Calculated properties

With HISS, we obtain for LaNSi2Ti2 (I4/mmm, No. 139) a density of states within about 0.2 eV of the Fermi energy of 0.523 states/eV per atom.
Calculations on CoN2S2Si2 (C2/m, No. 12) (at 2 GPa) with PBEsol+DMFT yield a theoretical energy band gap of 0.63 eV.
Calculations on WGa3 (Pmm2) with r²SCAN yield a volume per atom of 15.4 Å^3/atom.
Calculations on ZrAgGa (Amm2) with r2SCAN+SOC yield a density of states within about 0.4 eV of the Fermi energy of 0.575 states/eV per atom.
Calculations on wurtzite AlSb (P63mc) (-2.25% biaxial strain in the (0001) plane, other dimensions held) with HSE06 yield a theoretical smallest direct gap of 1.893 eV. Experimentally, unstrained AlSb (F-43m) has a smallest direct gap of 2.27 eV (300 K).
With r²SCAN, we obtain for Ba2As2O7 (barium pyroarsenate) (Imma, No. 74) (remark: without LO-TO splitting) a highest optical phonon frequency at Γ of 811 1/cm.
Calculations on CdInAlO4 (Imma) (on the lattice of MgInAlO4) with SCAN0 yield a theoretical smallest direct gap of 4.490 eV.
Calculations on Al3As2GaN2 (Cm, No. 8) with MACE-MPA-0 (machine-learned potential) (remark: doubtful: it relaxed to a cell whose proportions differ from the given one's by over 8%) yield an E_f of -0.60 eV atom⁻¹.
Calculations on GaInN2 (Cm, No. 8) with HSE12s yield a theoretical energy band gap of 1.71 eV. Experimentally, In0.5Ga0.5N (alloy, wurtzite, P63mc) has a band gap of 1.75 eV (film, 295 K, optical absorption).
With Stillinger-Weber (force field), we obtain for CdSe3Zn2 (Imm2, No. 44) (at 2 GPa) a volume per atom of 23.6 Å^3/atom.
With LDA, we obtain for AgAu2Ca6Mg3 (Cmmm, No. 65) a volume per atom of 25.0 Å^3/atom.
With PBEsol, we obtain for AgAu2Cu2 (C2/c, No. 15) (+1.5% biaxial strain in the (001) plane) a density of states within about 0.2 eV of the Fermi energy of 0.285 states/eV per atom, an energy relative to the unstrained structure of 3.950 meV per atom and a ⟨σ∥⟩ (tension positive) of 2.720 GPa.
Calculations on CrB-type YGe (Cmcm) (-3.6% uniaxial strain along [100], other dimensions held) with MS-B86bl (remark: doubtful) yield an energy relative to the unstrained structure of 15.59 meV per atom.
Calculations on anti-CdI2-type dititanium oxide with MS-B86bl yield a volume per atom of 12.3 Å^3/atom.
Calculations on NbIrGe (F-43m) (on the lattice of NbIrSn) with r2SCANh yield a theoretical energy band gap of 1.42 eV.
Calculations on O4Sb2Sr (C2/m, No. 12) with rVV10 yield a volume per atom of 18.4 Å^3/atom.
Calculations on TaTi2SiC4 (P3m1) with OFR2 yield an E_f of -0.21 eV atom⁻¹.
Calculations on Fe2YZn (R3m, No. 160) with PBEsol yield a second-order elastic constant C12 of 94.94 GPa, a second-order elastic constant C13 of 60.69 GPa, a second-order elastic constant C33 of 124.0 GPa, a second-order elastic constant C44 of 44.42 GPa, a highest spin moment of any atom of 1.424 μB and a Poisson's ratio from the Hill-averaged bulk and shear moduli of 0.296.
Calculations on RuNiAl2 (Fm-3m) with optB88-vdW yield a theoretical energy band gap of 0.00 eV.
Calculations on O6SeSnSr (P312, No. 149) with SevenNet-0+D3(BJ) (machine-learned potential) yield a bulk modulus B0 of 97 GPa.
With PBEsol, we obtain for IrO4Rb4 (C2/m, No. 12) a magnetic moment of 0.33 μB per atom.
With MACE-MPA-0 (machine-learned potential), we obtain for Ta3Ru4Cu (Pmmm) (+4.5% uniaxial strain along [001]) a frequency of the lowest Γ-point optical mode (negative values denote imaginary frequencies) of 71.68 1/cm.
Calculations on Ag2GaSnSr (Imm2, No. 44) with r2SCAN-L yield a density of states within about 0.2 eV of the Fermi energy of 0.478 states/eV per atom.
Calculations on Ir7NiTa4 (C2/m, No. 12) (+1% biaxial strain in the (001) plane) with r²SCAN (remark: without LO-TO splitting) yield a highest optical phonon frequency at Γ of 202 1/cm.
Calculations on Zn4S3Se (P-4m2) with r2SCAN+D3(BJ) yield a frequency of the lowest Γ-point optical mode (negative values denote imaginary frequencies) of 67.67 1/cm, a mean clamped-ion dielectric constant of 5.668, an orientationally averaged refractive index in the long-wavelength limit of 2.381 and an extraordinary minus ordinary refractive index of -0.004.
Calculations on NbOCl2Br (C2/m) (at 4 GPa) with OFR2 yield a theoretical energy band gap of 2.11 eV.
Calculations on NaBiF4 (sodium bismuth fluoride) (P4/mmm, No. 123) with SevenNet-l3i5 (machine-learned potential) yield a frequency of the lowest Γ-point optical mode (negative values denote imaginary frequencies) of 91.55 1/cm.
Calculations on AsAuTe4 (C2/m, No. 12) (at 3 GPa) with r²SCAN yield an a of 12.61 Å, a b-axis lattice constant of 4.182 Å, a cell length c of 7.083 Å, a crystal density of 8.365 g/cm3, an average nearest-neighbour interatomic distance of 2.829 Å and a minimum first-shell distance around Te of 2.806 Å.
With r²SCAN, we obtain for GeTi2 (P4/nmm, No. 129) a frequency of the lowest Γ-point optical mode (negative values denote imaginary frequencies) of 123.2 1/cm.
Calculations on Al2CuYZn (I4mm, No. 107) with r²SCAN yield a frequency of the lowest Γ-point optical mode (negative values denote imaginary frequencies) of 122.6 1/cm.
Calculations on Zr2TaSi2 (P4/mbm) with r²SCAN yield a volume per atom of 17.6 Å^3/atom.
With r²SCAN, we obtain for AlHf4In (P-6m2, No. 187) (on the lattice of Sc4InAl) a density of states within about 0.2 eV of the Fermi energy of 0.892 states/eV per atom, an unscreened plasma energy averaged over polarisation directions of 3.370 eV, a bare in-plane plasma frequency ωp,ab of 3.090 eV, an intraband plasma frequency ωp (E ∥ c) of 3.871 eV, a ⟨ρλ⟩ (orientational average) of 15.60 10⁻¹⁶ Ω m² and a ρ0λ within the basal plane of 18.11 10⁻¹⁶ Ω m².